First-principles data

(10-10)-oriented ordered Ge0.75Si0.25 surface (P63mc, hexagonal), 10.4 Å film with H-terminated surfaces by HSE06@PBE => VBM depth below vacuum 4.78 eV
germanium nitride (I-43d, cubic), neutral Ge self-interstitial, in the nitrogen-rich limit, using a cell of 28 atoms by PET-OMat-S (machine-learned potential) => defect formation enthalpy ΔHf 7.39 eV
silver gallium oxide (P3m1, trigonal), neutral Ag vacancy defect, 36 atoms per supercell, pure elements as reference by DFT (LDA) => defect formation enthalpy ΔHf 0.85 eV
ordered Ge0.375Si0.625 (Pm, monoclinic), Sb replacing Ge (site 2 of 3), sublattice concentration 1/12 by MACE-MPA-0 (machine-learned potential) => energy of substitution 0.46 eV
Mo2As2O (R-3m), (0001) surface, 6.3 Å film by DFT-PBEsol => surface energy γ 0.89 J/m²
sodium bismuth sulfide (R-3m, rhombohedral), Cl replacing S, sublattice concentration 1/14 by mBJ => calculated largest energy gap near the Fermi level 2.158 eV, calculated energy gap between occupied and unoccupied states 0.000 eV; vs measured: NaBiS2 (alloy, Fm-3m): band gap 1.4 eV (nanostructure, optical absorption)
ZrSnS2Se2 (Pm, monoclinic), freestanding sheet, 1L by DFT-HSE06 => calculated E_gap 0.39 eV
cesium superoxide (I4/mmm, tetragonal), neutral O self-interstitial, -2% biaxial (001) strain, 24-atom supercell, Cs-rich conditions by AM05 (remark: doubtful: it includes the strain energy of another functional's geometry) => defect formation enthalpy ΔHf 1.49 eV
HfZr2Ni3Sn3 (Imm2, orthorhombic) by DFT-PBE => calculated E_gap 0.44 eV
HfZrSeS5 (Pm, monoclinic) by SevenNet-l3i5+D3(BJ) (machine-learned potential) => enthalpy of formation -1.31 eV per atom
(001)-oriented potassium surface (Im-3m, cubic), d_slab = 10.4 Å by DFT-r2SCAN => workfunction 2.24 eV; vs measured: K (Im-3m): work function 2.22 eV (average value)
SnSi2 (C2/m), As substituting for Sn (next to 1 Si and 3 Sn), 12.5% As by DFT-r2SCAN => a 17.53 Å, lattice constant b 4.063 Å, unit-cell edge length c 8.260 Å, ⟨d⟩ from the doped site to its 4 NNs 2.612 Å, change in average atomic volume -1.288 %
In3AsP2 (P4mm, tetragonal) by PET-OMat-S (machine-learned potential) => V/N 23.0 A^3/atom
HfZr2In3C6 (Pm, monoclinic) by rev-vdW-DF2 (remark: doubtful: it includes the strain energy of another functional's geometry) => energy of mixing ΔE_mix (reference states: ZrInC2 and HfInC2, both in space group P2/m) -1.211 meV/atom
MgZnGeO4 (Imma) by rigid-ion Morse (force field) => V/N 10.2 A^3/atom
(100)-oriented alpha-cristobalite silica surface, d_slab = 5.1 Å by DFT-PBE => avg. NN distance rNN 1.637 Å, geometric slab thickness excluding atomic radii 2.133 Å, shortest nearest-neighbor distance 1.623 Å
tolbachite (copper(II) chloride) by vdW-DF-cx => calculated largest energy gap near the Fermi level 4.289 eV, calculated energy gap between occupied and unoccupied states 0.000 eV
ordered In0.5Al1.5O3 (R3, rhombohedral), Zr replacing Al (site 1 of 3), sublattice concentration 1/12 by DFT-PBE => calculated largest energy gap near the Fermi level 3.228 eV, calculated energy gap between occupied and unoccupied states 0.000 eV
ZrNbCN (R3m, rhombohedral) by rev-vdW-DF2 (remark: doubtful: it includes the strain energy of another functional's geometry) => enthalpy of formation -1.24 eV per atom
NaCu4S2O2 (P3m1) by DFT-PBEsol => enthalpy of formation -0.42 eV per atom
(110)-oriented chalcopyrite silver indium selenide surface (I-42d, tetragonal), d_slab = 8.6 Å by DFT-PBEsol => E_vac − E_CBM 4.56 eV
In3AlP4 (P3m1) by PET-MAD-S 1.6 (machine-learned potential) => V/N 24.4 A^3/atom
Zn3Al2SnO8 (Cm, monoclinic), Si replacing Al (site 2 of 2), sublattice concentration 1/4 by DFT-PBEsol => calculated largest energy gap near the Fermi level 1.389 eV, calculated energy gap between occupied and unoccupied states 0.000 eV
Cu5AuSn2 (Amm2, orthorhombic) by PET-OMAD-S (machine-learned potential) => Voigt–Reuss–Hill shear modulus 31.78 GPa, E_VRH 87.07 GPa, νH 0.370
LiAlO2 (P41212), (001) surface, 9.4 Å film by revTPSS (remark: doubtful: it includes the strain energy of another functional's geometry) => surface energy γ 1.66 J/m²
CuFe5Se6 (P-3m1, trigonal) by DFT-PBE => DOS near EF (about ±0.4 eV) 0.913 states/eV per atom, spin polarization near EF -15.29 %, maximum spin magnetic moment on a single atom 2.019 μB
In2GaSe2S (Cm), sheet, 2 layers by PBE+D3(BJ) => cleavage energy Ecl 0.30 J/m²
CdZnGeO4 (Pmma) by PBE+D3(BJ) => V/N 12.1 A^3/atom
(11-20)-oriented RbGdS2 surface (R-3m, rhombohedral), d_slab = 4.1 Å by PET-OMat-S+D3(BJ) (machine-learned potential) => surface energy γ 0.64 J/m²
(110)-oriented Ti2CN surface (P4/mmm, tetragonal), d_slab = 4.3 Å by DFT (LDA) => workfunction 3.57 eV
(100)-oriented LaRhSi3 surface (I4mm, tetragonal), d_slab = 6.4 Å by DFT-PBE => avg. NN distance rNN 2.545 Å, geometric slab thickness excluding atomic radii 4.418 Å, shortest nearest-neighbor distance 2.325 Å
HfPdBi (I4mm) by PET-OMat-S (machine-learned potential) => V/N 22.1 A^3/atom